C32H22CuN8O4S4 (P1): theory against experiment

Volume: lab: 11.68 Å³/atom (293 K, diffraction) | calculated: PET-OMat-S+D3(BJ) (machine-learned potential) 11.07 Å³/atom; rVV10 11.08 Å³/atom; r2SCAN+rVV10 10.95 Å³/atom